Task: estimate the r²SCAN result for orthorhombic Pt5Ga in Cmmm, no. 65.
Answer: DOS at the Fermi level (SOC included) 0.84 per eV per atom

Task: estimate the r²SCAN result for orthorhombic Sc6Ru5Sb in Immm, no. 71.
Answer: volume-normalised absorption cross-section of a small spherical particle in water over 400–700 nm 14 μm²/μm³ and volume-normalised absorption cross-section of a small spherical particle in water over 700–1350 nm 5.9 μm²/μm³

Q: What does r²SCAN give for rhombohedral BaMg(CO3)2 in R-3, no. 148?
A: The calculated derivative of the smallest direct gap with respect to ln V is 1.40 eV and the B is 66.7 GPa.
Experiment gives BaMg(CO3)2 (R-3c) a bulk modulus of 66.2 GPa (single crystal, single-crystal X-ray diffraction in a diamond-anvil cell).

Q: What does r²SCAN+rVV10 give for tetragonal BaPdPtSb2 in I4/mmm, no. 139?
A: The Ba 5p orbital occupancy per atom is 6.0, the barium 5p band centre (filled states only, Fermi level at zero) is -13.48 eV, the Pd 4d orbital occupancy per atom is 9.5, the palladium 4d band centre (filled states only, Fermi level at zero) is -2.60 eV, the Pt 5d orbital occupancy per atom is 9.1 and the platinum 5d band centre (filled states only, Fermi level at zero) is -3.77 eV.

Q: What does r²SCAN+rVV10 give for Ba2CrTe3 in Pnma?
A: The DOS at the Fermi level (SOC included) is 0.46 per eV per atom.

Q: What does r²SCAN give for MgPt2Al in Fm-3m?
A: The optical reflectivity R at 450 nm is 58 %, the optical reflectivity R at 550 nm is 51 %, the optical reflectivity R at 633 nm is 63 % and the optical reflectivity R at 650 nm is 65 %.

Q: What does r²SCAN+rVV10 give for Ba2SrZn2P4 in C2/m?
A: The shear modulus is 34.1 GPa, the modulus of elasticity in tension is 85.1 GPa, the Poisson ratio is 0.25, the theoretical density is 4.66 g/cm³, the B is 55.5 GPa and the universal elastic anisotropy index is 0.38.

Task: estimate the r²SCAN result for MgZrInAl in Pmmm.
Answer: ρλ along the worst axis 21.1 ×10⁻¹⁶ Ω m²

Q: What does r²SCAN give for orthorhombic Sr4HfTi3O12 in Cmmm, no. 65?
A: The hole effective mass along the c axis is 1.8 mₑ, the hole mass along the a-axis is 2.4 mₑ and the effective hole mass parallel to b is 2.5 mₑ.

Q: What does r²SCAN give for tetragonal BaSrPtO4 in I4mm, no. 107?
A: The shear modulus is 65.1 GPa, the modulus of elasticity in tension is 167 GPa, the Poisson ratio is 0.28, the theoretical density is 7.77 g/cm³, the B is 128 GPa and the universal elastic anisotropy index is 0.81.

Task: estimate the r²SCAN+rVV10 result for rhombohedral Cs2EuTa6Cl18 in R-3, no. 148.
Answer: J_s 0.12 T

Task: estimate the r²SCAN+rVV10 result for hexagonal La6RhTe2 in P-62m, no. 189.
Answer: logarithmic volume derivative of the magnetic moment 6.16 and B 52.6 GPa

Task: estimate the r²SCAN result for 151Eu Mössbauer spectroscopy of trigonal Eu2(CN2)F2 in P-3m1, no. 164.
Answer: Eu isomer shift relative to EuF3 -13.4 mm/s, electric quadrupole interaction parameter eQV_zz for europium 9.49 mm/s, electric field gradient V_zz at Eu 7.55 ×10²¹ V/m² and Eu-site field-gradient asymmetry parameter 0.00

Task: estimate the r²SCAN result for SrRh2B2 in Fddd.
Answer: electric field gradient V_zz at B 1.04 ×10²¹ V/m², B-site field-gradient asymmetry parameter 0.96, B NQCC (absolute value) 1.02 MHz and highest B NQR frequency 0.584 MHz

Q: What does r²SCAN give for Zn8As5P in F-43m?
A: The N_3d(E_F) of Zn in states/(eV·Zn atom) is 0.024, the N_4s(E_F) of As in states/(eV·As atom) is 0.005, the N_4p(E_F) of As in states/(eV·As atom) is 0.82 and the N_3p(E_F) of P in states/(eV·P atom) is 0.16.

Task: estimate the r²SCAN result for hcp Ag in P6_3/mmc, no. 194.
Answer: free-carrier plasma frequency 9.31 eV, root-mean-square Fermi velocity 14.7 ×10⁵ m/s, interconnect figure of merit ρλ 8.42 ×10⁻¹⁶ Ω m², minimum unscreened plasma frequency 9.26 eV, largest intraband plasma frequency 9.39 eV and resistivity × MFP along the best axis 8.28 ×10⁻¹⁶ Ω m²
As measured, Ag (Fm-3m) has a plasma energy of 9.1 eV (Drude model parameter).

Q: What does r²SCAN give for tetragonal Mg2Pd3Ag in P4/mmm, no. 123?
A: The volume-normalised absorption cross-section of a small spherical particle in water over 400–700 nm is 26 μm²/μm³ and the volume-normalised absorption cross-section of a small spherical particle in water over 700–1350 nm is 4.7 μm²/μm³.

Q: What does r²SCAN give for tetragonal La2AgAu4Ge3 in P-4m2, no. 115?
A: The CIELAB lightness L* is 79, the CIE a* is 0.00, the b* (CIELAB color) is 4 and the CIELAB chroma is 4.

Q: What does r²SCAN+rVV10 give for orthorhombic Tl2PtBrCl3 in Amm2, no. 38?
A: The hole mass along the a-axis is 0.45 mₑ, the effective hole mass parallel to b is 0.69 mₑ and the hole effective mass along the c axis is 0.85 mₑ.

Task: estimate the r²SCAN result for Zr3Pd4Cu2 in C2/m.
Answer: ρλ along the worst axis 32.7 ×10⁻¹⁶ Ω m²

Q: What does r²SCAN give for Sr2HfNbO6 in P4/mmm?
A: The DOS at the Fermi level (SOC included) is 0.13 per eV per atom.

Task: estimate the r²SCAN result for rhombohedral SrPt6Ga12 in R-3m, no. 166.
Answer: ρλ along the worst axis 57.3 ×10⁻¹⁶ Ω m²

Q: What does r²SCAN give for orthorhombic MgRuSi in Pnma, no. 62?
A: The Ru NQCC (absolute value) is 84.7 MHz, the highest Ru NQR frequency is 25.4 MHz, the electric field gradient V_zz at Si is 3.06 ×10²¹ V/m² and the Si-site field-gradient asymmetry parameter is 0.16.

Q: What does r²SCAN give for orthorhombic CrRuAs in Pnma, no. 62?
A: The maximum spin moment within an atomic sphere is 3.28 μ_B and the E(best non-AM order) − E(best AM order) is -108 meV per magnetic atom.